First-principles data

At the r2SCAN level, Hg2P2Se6 (space group C2/c) shows an enthalpy of formation of -0.19 eV/atom.
At the r²SCAN+rVV10 level, cubic Sr2FeSbO6 (space group Fm-3m) shows a maximum local magnetic moment of 3.89 Bohr magnetons, a saturation magnetization of 0.00 T and a lowest energy among non-FM spin configurations, referenced to FM of -73.4 meV per magnetic atom.
At the r2SCAN level, orthorhombic Sr5CaPb3 (space group Imm2) shows an atomic volume of 42.4 Å3/atom.
According to HSE06, LiMg3GaO5 (space group C2/m) has a decomposition energy (negative if stable) of 24 meV per atom.
At the r²SCAN+U level, Cs3NiO2(O2)2 (space group P-1) shows a maximum local magnetic moment of 0.78 Bohr magnetons, a saturation magnetization of 0.00 T and a lowest energy among non-FM spin configurations, referenced to FM of -1 meV per magnetic atom.
At the r2SCAN level, Mg2SiS4 (space group Pnma) shows an atomic volume of 23.7 Å3/atom.
At the r2SCAN level, monoclinic Na2Ag(CN)3 (space group Cm) shows a net magnetic moment μ of 0.00 μB per atom.
According to r²SCAN+rVV10, monoclinic Rb2La2ZnTe5 (space group C2/m) has a theoretical density of 4.95 g/cm^3, a decomposition energy (negative if stable) of 16 meV per atom and a cohesive energy per atom of 3.92 eV/atom.
At the r2SCAN level, tetragonal TlCuMnS2 (space group I-4m2) shows a maximum local magnetic moment of 3.92 Bohr magnetons, a saturation magnetization of 0.00 T and a lowest energy among non-FM spin configurations, referenced to FM of -177 meV per magnetic atom.
According to r2SCAN, orthorhombic CsPt3Pb (space group Cmcm) (spin-paired calculation) has a theoretical density of 10.90 g/cm^3, a cohesive energy per atom of 4.29 eV/atom and a DOS(EF) of 0.65 per eV per atom.
At the r2SCAN level, tetragonal CaZr2H7 (space group I41md) shows an enthalpy of formation of -0.52 eV/atom.
According to r²SCAN+U, tetragonal Sr2Co2O5 (space group I-42m) has a theoretical density of 5.07 g/cm^3.
At the an optimally tuned hybrid (PBE-based) level, Cs2TlYI6 (space group Fm-3m) shows a tuned fraction of short-range exact exchange of 48.7 % and a mean-square spread of the Wannier orbital chosen for optimal tuning of 2.49 Å².
At the HSE06+D3 level, tetragonal HgInGaSe4 (space group I-4) shows a calculated minimum direct energy gap of 1.72 eV, a theoretical density of 6.44 g/cm^3 and a decomposition energy (negative if stable) of -5 meV per atom.
At the vdW-DF-cx level, matlockite-type CaIF shows a theoretical density of 4.36 g/cm^3 and a decomposition energy (negative if stable) of -18 meV per atom.
According to r²SCAN+D4, monoclinic P4OS4 (space group P21) has an enthalpy of formation of -0.44 eV/atom.
At the r2SCAN level, monoclinic CsLiAs2O6 (space group C2) shows an enthalpy of formation of -1.62 eV/atom.
According to r²SCAN+rVV10, orthorhombic Bi2O3 (space group Cmc21) has a theoretical density of 8.96 g/cm^3, a decomposition energy (negative if stable) of 109 meV per atom and a cohesive energy per atom of 3.96 eV/atom. As measured, Bi2O3 (P21/c) has a cohesive energy of 1735.6 kJ/mol (298.15 K, enthalpy of atomisation at 298 K). As measured, Bi2O3 (α (bismite), P21/c) has a density of 9.37 g/cm³ (calculated from unit cell, X-ray density).
At the r²SCAN+rVV10 level, monoclinic AgFeCl5 (space group C2/m) shows a theoretical density of 2.76 g/cm^3, a decomposition energy (negative if stable) of 42 meV per atom and a cohesive energy per atom of 2.95 eV/atom.
According to r2SCAN, triclinic BaRhF8 (space group P-1) has an atomic volume of 13.8 Å3/atom.
According to r²SCANh, tetragonal Li3BiS4 (space group I-42m) has an enthalpy of formation of -0.87 eV/atom.
At the r²SCAN+U level, CuCoP2O7 (space group P1) shows a theoretical density of 4.08 g/cm^3 and a decomposition energy (negative if stable) of 13 meV per atom.
According to a learned potential, on a structure that the potential relaxed and DFT didn't, TlF3 (space group R-3c) has a volume after relaxation with a machine-learning interatomic potential instead of DFT of 15.16 Å3/atom, a MLIP formation energy (MLIP-relaxed structure, no DFT relaxation) of -1.845 eV/atom and a ΔE_MLIP vs. competing phases (MLIP-relaxed, not DFT-relaxed) of 34 meV per atom. When TlF3 (Pnma) is measured, the volume is 12.25 Å³/atom (diffraction). When TlF3 (orthorhombic, Pnma) is measured, the formation enthalpy is -573 kJ/mol.
At the r²SCAN+rVV10 level, rhombohedral SnP3 (space group R-3m) shows a net magnetic moment μ of 0.00 μB per atom.